Q: What does HSE06 give for ZrSi2 in Cmcm (-1.5% uniaxial strain along [100])?
A: The computed energy band gap is 0.00 eV.
In the lab, unstrained ZrSi2 (Cmcm) shows a band gap of 0 eV (metallic, no gap).

Task: estimate the optB88-vdW result for NiMn2Cr in P4/mmm, no. 123 (+1.5% [100] uniaxial strain, lateral dimensions fixed) (remark: doubtful).
Answer: electronic density of states near the Fermi level (within about 0.2 eV) 0.945 states/eV per atom, average electron speed at the Fermi level 2.261 10⁵ m/s, spin polarisation in the vicinity of the Fermi level -20.07 % and max. atomic spin moment m_s 3.150 μ_B

Q: What does PET-OMat-S (machine-learned potential) give for MgGeO3 in R32, no. 155?
A: The Hill-averaged shear modulus G_H is 92.18 GPa, the Hill Young's modulus E_H is 233.9 GPa, the elastic stiffness c11 is 294.6 GPa, the elastic stiffness c12 is 119.0 GPa, the elastic stiffness c13 is 92.71 GPa and the elastic stiffness c33 is 319.8 GPa.

Task: estimate the LDA result for Al3NiPtRh in P3m1, no. 156 (under biaxial strain of -4.5% in the (0001) plane, other dimensions fixed).
Answer: computed energy band gap 0.00 eV

Q: What does optB86b-vdW give for BiIn2S in R-3m, no. 166?
A: The volume is 26.6 Å³ per atom.

Task: estimate the optPBE-vdW result for CmPd2 in Fd-3m, no. 227 (remark: not the ground state).
Answer: volume 19.5 Å³ per atom

Task: estimate the rev-vdW-DF2 result for CdLi2SiSe4 in I-4, no. 82.
Answer: volume 24.6 Å³ per atom

Q: What does LDA give for HfFeS2 in P-31m (remark: not the ground state)?
A: The computed energy band gap is 0.00 eV.

Q: What does LDA give for IrTiTa2 in Fm-3m, no. 225?
A: The volume is 15.5 Å³ per atom.

Q: What does PBEsol give for InScN2 in Pmn21, no. 31?
A: The transverse elastic wave velocity in the polycrystal is 2.948 km s⁻¹ and the Debye temperature from elastic constants is 402.6 K.

Q: What does r²SCAN give for SnPd5 in C2/m, no. 12?
A: The electronic density of states near the Fermi level (within about 0.2 eV) is 0.615 states/eV per atom.

Task: estimate the r2SCAN+D3(BJ) result for At2Br in C2, no. 5.
Answer: volume 42.9 Å³ per atom

Q: What does N12 give for SnGaAlMgAs4 in I-4, no. 82 (under 3 GPa) (remark: without LO-TO splitting)?
A: The top zone-centre optical mode is 356 1/cm.

Q: What does HISS give for alpha-WO3 in P4/ncc, no. 130 ((001) plane strained biaxially by +2%)?
A: The volume is 13.9 Å³ per atom.
In experiments on unstrained WO3 (P4/ncc), the volume is 13.74 Å³/atom (diffraction).

Task: estimate the LDA result for Ir2Si in Fm-3m, no. 225.
Answer: ΔH_f -0.47 eV/atom

Task: estimate the SOGGA result for Ga2Mg2BaLi2 in R-3m, no. 166 (at the lattice parameters of Li2BaMg2Si2).
Answer: electronic density of states near the Fermi level (within about 0.2 eV) 0.677 states/eV per atom

Q: What does PBEsol give for VPt5 in P4/mmm?
A: The volume is 14.6 Å³ per atom.

Task: estimate the r²SCAN result for Pt5Mg in Cmmm, no. 65.
Answer: electronic density of states near the Fermi level (within about 0.2 eV) 0.782 states/eV per atom

Q: What does HISS give for TiVSi in P4/nmm?
A: The volume is 14.0 Å³ per atom.

Task: estimate the LDA result for Zn4MgTe5 in I-4, no. 82.
Answer: volume 28.4 Å³ per atom

Task: estimate the HSE03 result for Cu5Pd in P-62m, no. 189.
Answer: computed energy band gap 0.00 eV

Q: What does PBEsol give for ZnLaAsO in R-3m, no. 166?
A: The lowest Γ-point phonon frequency excluding acoustic modes (imaginary reported as negative) is 53.86 1/cm.

Q: What does HSE06 give for Sn2RuNiLa in I-4m2, no. 119?
A: The lowest Γ-point phonon frequency excluding acoustic modes (imaginary reported as negative) is 84.15 1/cm.

Q: What does HSE06 give for ZrMgN2 in R-3m, no. 166 (under 10 GPa)?
A: The computed lowest direct bandgap is 3.046 eV.

Q: What does RS-DDH+SOC give for TlAgCd2F4Cl2 in I4mm (at 1 GPa)?
A: The computed lowest direct bandgap is 5.621 eV.

Q: What does CAM-B3LYP give for BeMg3Te4 in Cm (-0.5% uniaxial strain along [010])?
A: The computed energy band gap is 5.94 eV.

Q: What does LDA give for CoFe2Si in C2/m, no. 12?
A: The net magnetization is 1.19 μB per atom.
In experiments on CoFe2Si (F-43m), the saturation moment per atom is 1.3 μB (polycrystal, 1.8 K, SQUID magnetometry).

Q: What does PET-MAD-S 1.6 (machine-learned potential) give for HgCd3Se3Te in Cm, no. 8?
A: The volume is 30.6 Å³ per atom.

Task: estimate the r²SCAN result for Ca3N2 in P-3m1, no. 164 ((10-10) plane strained biaxially by +2.4%).
Answer: strain-induced change in total energy 3.406 meV/atom and mean in-plane stress (negative in compression) 1.354 GPa

Q: What does PET-MAD-S 1.6 (machine-learned potential) give for AlGaRb2O4 in I-4, no. 82 (remark: without LO-TO splitting)?
A: The top zone-centre optical mode is 852 1/cm.

Q: What does r²SCAN give for NiIrMnTi in Pmmm, no. 47 (remark: not the ground state)?
A: The lowest Γ-point phonon frequency excluding acoustic modes (imaginary reported as negative) is 146.5 1/cm.

Q: What does HSE06 give for Ga4AlP2Bi2Sb in Cm, no. 8?
A: The hole effective mass (harmonic mean over directions) is 0.057 m0 and the alloy formation enthalpy from the Cm parent compounds Ga4AlP2Sb3 and Ga4AlP2Bi3 is 3.291 meV/atom.